Simulation summary

- monoclinic Ti2Pt2S3Se5 (space group Pm), under uniaxial strain of +0.75% in the [001] direction: rVV10 density of states within about 0.4 eV of the Fermi energy 0.306 states/eV per atom, energy difference ΔE with respect to the unstrained lattice 0.089 meV per atom, applied uniaxial stress (σ > 0 for tension) 0.214 GPa
- cubic LiTiPdIn (space group F-43m): r2SCAN orientation-averaged phonon thermal conductivity at room temperature 8.918 W/mK, average lattice thermal conductivity of the isotopically pure crystal at room temperature 9.153 W/mK
- monoclinic BaSrCa2O8 (space group C2/m): r2SCAN+D3(BJ) (remark: doubtful) harmonic mean of the directional hole effective masses 2.022 m0
- AlP3 (space group R-3m): optB88-vdW density of states within about 0.2 eV of the Fermi energy 0.084 states/eV per atom
- trigonal MgBeZn2S4 (space group P3m1): r2SCAN+D3(BJ) calculated band gap Eg 3.45 eV
- monoclinic Sr2CuAgAl4Si2 (space group C2): LDA (remark: doubtful: it includes the strain energy of another functional's geometry) ΔHf -0.34 eV atom⁻¹
- D03 Fe3Al, +3.6% (111) biaxial strain, out-of-plane dimension fixed: PBEsol lowest optical-branch frequency at the BZ center (negative for an imaginary mode) 170.5 1/cm
- tetragonal K2TeI4 (space group I4/mmm): BEEF-vdW conduction-band effective mass 0.52 m0
- tetragonal Mn2PtGe (space group P4/mmm): AM05 lowest optical-branch frequency at the BZ center (negative for an imaginary mode) 135.5 1/cm
- orthorhombic BaSrCu3O5 (space group Amm2), -3% (001) biaxial strain, out-of-plane dimension fixed: HSE06 calculated band gap Eg 0.00 eV
- B3 MgTe: evGW@r2SCAN calculated direct band gap 4.422 eV; vs experiment: band gap 3.6 eV
- In2Ga2As3Sb (space group P3m1), at 1 GPa: r2SCAN ΔV/V0 -1.684 %